Computed values

zinc-blende BeS
functional: optPBE-vdW
directionally averaged hole effective mass (harmonic mean): 0.481 m_0

monoclinic C22H14N2 in P2_1/c, monoclinic, at 2 GPa
functional: optB86b-vdW
directionally averaged hole effective mass (harmonic mean): 2.031 m_0

SbAs7O12 in P1
functional: TASK
remark: doubtful
directionally averaged hole effective mass (harmonic mean): 2.090 m_0

Cl6Cs2NaSc double perovskite in Fm-3m, cubic, on the lattice of Cs2NaTbCl6
functional: PBEsol+SOC
remark: doubtful
directionally averaged hole effective mass (harmonic mean): 1.922 m_0

monoclinic Bi2Cl8Mg3S2 in C2/m, monoclinic
functional: rev-vdW-DF2+U
directionally averaged hole effective mass (harmonic mean): 2.230 m_0

cubic ordered Cd0.25Hg0.75S in P-43m, cubic
functional: rSCAN
remark: doubtful: the gap is so narrow that the bands may be inverted
directionally averaged hole effective mass (harmonic mean): 0.106 m_0

C10H10Cl6IN2P in C2/m
functional: SOGGA
remark: doubtful
directionally averaged hole effective mass (harmonic mean): 1.960 m_0

HfZr2S3Se3 in R3
functional: DFT-LDA
directionally averaged hole effective mass (harmonic mean): 0.282 m_0

C10H8N2S2 in P21/c, at 1.5 GPa
functional: r2SCAN+rVV10
remark: doubtful
directionally averaged hole effective mass (harmonic mean): 1.100 m_0

orthorhombic C2H6I5SeTa in Cmc2_1, orthorhombic
functional: DFT-LDA
remark: doubtful
directionally averaged hole effective mass (harmonic mean): 1.893 m_0

C5H5ClIAs in P21/m, at 1 GPa
functional: TASK
remark: doubtful
directionally averaged hole effective mass (harmonic mean): 5.535 m_0

trigonal La2S9ScY3 in P3m1, trigonal
functional: DFT (PBEsol)
directionally averaged hole effective mass (harmonic mean): 0.520 m_0

α-La2O6W, -2.25% biaxial strain in the (001) plane
functional: rev-vdW-DF2
remark: doubtful
directionally averaged hole effective mass (harmonic mean): 2.313 m_0

tetragonal O4Pb2Sn in I4/mmm, tetragonal, at 3 GPa
functional: mBJ
directionally averaged hole effective mass (harmonic mean): 0.757 m_0
median optical transition energy: 6.607 eV

chalcopyrite CuGaTe2, +1.5% uniaxial strain along [100]
functional: DFT (PBEsol)
directionally averaged hole effective mass (harmonic mean): 0.091 m_0
strain energy: 0.863 meV/atom
axial stress under uniaxial loading (tensile positive): 0.725 GPa
lab value: CuGaTe2 (I-42d): hole mass 0.65 m_e (powder, doped, 300 K, density-of-states mass from measured Seebeck and Hall data)

LiAs3O8 in C2/m, -1.5% biaxial strain in the (001) plane
functional: DFT (PBEsol)
remark: doubtful
directionally averaged hole effective mass (harmonic mean): 2.587 m_0